First-principles data

We ran LDA on thallium(III) arsenate in #82 (remark: doubtful: it relaxed to a cell whose proportions differ from the given one's by over 8%) and found that its heat of formation is -1.00 eV atom⁻¹.
We ran PBE on HfWV2O8 in #65 (spins ferromagnetic) and found that its heat of formation is -2.52 eV atom⁻¹.
When H2Cd2SiO5 in #44 is calculated with r2SCAN, the heat of formation is -1.72 eV atom⁻¹.
When Ba2H3NO6 in #189 is calculated with PBE, the heat of formation is -1.57 eV atom⁻¹.
We ran PET-OMat-S (machine-learned potential) on HfSi4C3Ge2 in R3m (remark: doubtful: it includes the strain energy of another functional's geometry) and found that its heat of formation is 0.05 eV atom⁻¹.
When In4AlBN6 in #156 is calculated with r2SCAN, the heat of formation is -0.17 eV atom⁻¹.
When MgCdTe2 in #8 is calculated with SevenNet-l3i5 (machine-learned potential), the heat of formation is -0.67 eV atom⁻¹.
When CsFeTa2O7 in #26 is calculated with PBE+U, the heat of formation is -2.76 eV atom⁻¹.
We ran PBE on cubic perovskite lanthanum ferrite and found that its heat of formation is -2.36 eV atom⁻¹. Experiment gives LaFeO3 (Pnma) a formation enthalpy of -1374 kJ/mol (298 K).
We ran PBE on TiNiSi2 in #123 and found that its heat of formation is -0.51 eV atom⁻¹.
We ran SevenNet-l3i5 (machine-learned potential) on GeHfN2 in #166 and found that its heat of formation is -0.55 eV atom⁻¹.
When VTaO4 in #119 (spins ferromagnetic) is calculated with LDA (remark: doubtful: it includes the strain energy of another functional's geometry), the heat of formation is -2.92 eV atom⁻¹.
We ran PBE on MgMnOTe in Pm and found that its heat of formation is -0.96 eV atom⁻¹.
We ran PBE+U on K2NaFe2F7 in Ccce and found that its heat of formation is -2.80 eV atom⁻¹.
We ran PET-OMAD-S (machine-learned potential) on SiGe in #6 and found that its heat of formation is 0.01 eV atom⁻¹.
When inverse spinel magnesium orthotitanate in #74 is calculated with PBE, the heat of formation is -2.90 eV atom⁻¹. In experiments on Mg2TiO4 (alloy, Fd-3m), the formation enthalpy is -2163 kJ/mol, or -3.203 eV/atom (298 K, quoted from thermochemical tables).